With PBE, we obtain for InGaO3 [R32] a unit-cell edge length a of 5.345 Å, a cell length c of 14.12 Å, a D_calc of 6.631 g/cm3, an average distance from each atom to its closest neighbor of 2.057 Å, a distance from gallium to the closest atom in its first coordination shell of 2.007 Å and a largest Ga–ligand distance in the first coordination shell of 2.103 Å.

Calculations on hexagonal molybdenum phosphide (MoP) [P6̄m2] (-2% uniaxial deformation along [112̄0]) with PBEsol yield an average volume per atom of 14.0 Å^3/atom. Measurements on unstrained MoP (P-6m2) find a volume of 14.35 Å³/atom (diffraction).